## trirutile-type Li2MoF6 in P42/mnm
r2SCAN results
atomic volume: 11.0 Å³/atom
experiment: volume 11.21 Å³/atom (diffraction)

## CoNi2Se3 in P6_3/mcm
r²SCAN+rVV10 results
atomic volume: 15.7 Å³/atom

## CdLi2I4 in R3m
HSE06 results
calculated band-gap energy: 2.22 eV

## SnNaS2 in R-3m
r²SCAN+rVV10 results
net spin moment: 0.00 μB/atom

## Tl4CuO2I2 in Ibam
r²SCAN+rVV10 results
net spin moment: 0.00 μB/atom

## ZrGeSi in Cmcm
r2SCAN results
formation energy: -0.65 eV atom⁻¹

## m-lithium zirconium oxide
r2SCAN results
shear modulus: 58.9 GPa
E-modulus: 150 GPa

## Os5MoSi4 in P4mm
r2SCAN results
ρ_calc: 14.67 g/cm^3
E_hull (compound itself excluded from the hull): 77 meV/atom
atomization energy per atom: 6.74 eV atom⁻¹
D(EF): 0.41 per eV per atom